DFT results

The (100) facet of stishovite (silicon dioxide) (10.5-Å-thick slab) was studied in HSE06@PBE, where its electron affinity (EA) equals 3.32 eV. Measurements on SiO2 (amorphous) find an electron affinity of 0.9 eV (298 K).

the ordered ZnS0.5Se0.5 (11-20) surface (P3m1, no. 156) (7.7-Å-thick slab) was studied in BLYP+D3, where its electron affinity (EA) equals 2.91 eV.

Within rVV10, a sheet of MnNiCl2Br2 (C2/m) (1 layer) is found to have an electron affinity (EA) of 5.69 eV.

A (10-10) film of cadmium telluride (CdTe) (t ≈ 12 Å, outermost Te atoms replaced with Se) was studied in revTPSS, where its electron affinity (EA) equals 4.14 eV.

Within DFT-LDA, a (110) film of barium telluride (BaTe) (t ≈ 10 Å, outermost Ba atoms replaced with Pb) is found to have an electron affinity (EA) of 4.80 eV.

Within PBE+D3(BJ), the B2 rubidium chloride (110) surface (16.5-Å-thick slab) is found to have an electron affinity (EA) of 1.12 eV. Measurements on RbCl (Fm-3m) find an electron affinity of 0.5 eV (film, photoelectric yield with synchrotron radiation).

A sheet of β-GaS (P63/mmc) (1 layer) was studied in revPBE+D3, where its electron affinity (EA) equals 3.46 eV.

The (0001) surface of beta-Si3N4 (P63/m) (4.4 Å film) was studied in GGA-PBE, where its electron affinity (EA) equals 4.62 eV. Measurements on Si3N4 (amorphous) find an electron affinity of 2.1 eV.